First-principles data

| crystal | symmetry | system | theory | remark | result | lab value |
|---|---|---|---|---|---|---|
| Nb$_{3}$Mo$_{3}$AgAl | Pmm2 | ε_[010] = +2.4%, uniaxial | r2SCAN meta-GGA | - | volume 17 Å³/atom | - |
| Zn$_{6}$SSe$_{5}$ | Cm | - | DFT (PBEsol) | - | m$_{e}$* 0.10 m₀ | - |
| ordered Mo$_{0.5}$W$_{0.5}$Se$_{3}$ | P4mm | - | AM05 | doubtful | density of states within about 0.2 eV of the Fermi energy 0.329 states/eV per atom | - |
| Mg$_{2}$CdZn$_{2}$S$_{5}$ | R3m | - | MACE-MPA-0 (machine-learned potential) | - | formation enthalpy -1.0 eV per atom | - |
| BaSnZr$_{2}$O$_{6}$ | Pmm2 | -2.4% biaxial strain parallel to (010) | DFT (PBE) | - | energy relative to the unstrained structure 13.42 meV/atom; average in-plane stress (tensile positive) -6.143 GPa | - |
| Rh$_{5}$B$_{4}$ | P6$_{3}$/mmc | - | DFT (PBEsol) | - | volume 11 Å³/atom | volume = 10.72 Å³/atom (diffraction) |
| CdSnSi$_{2}$O$_{7}$ | C2 | - | r2SCAN meta-GGA | - | m$_{e}$* 0.38 m₀ | - |
| B2 NiAl | Pm-3m | -2.4% uniaxial strain along [001] | EAM (force field) | - | energy relative to the unstrained structure 1.793 meV/atom; σ (uniaxial, tension positive) -2.337 GPa | - |
| ordered TiS$_{0.5}$Se$_{1.5}$ | - | isolated sheet, +1.5% in-plane uniaxial strain perpendicular to the shortest lattice vector, other dimensions fixed | DFT (PBE) | - | work function Φ 5.3 eV | - |
| In$_{2}$AlSb$_{3}$ | I-4m2 | - | DFT (PBEsol) | - | calculated minimum direct band gap 0.187 eV | - |
| YTaCu$_{2}$Si$_{4}$ | P4mm | - | DFT-LDA | - | density of states within about 0.2 eV of the Fermi energy 0.281 states/eV per atom | - |
| LuFe$_{2}$SiC | Cmcm | - | DFT (PBE) | - | volume 13 Å³/atom | - |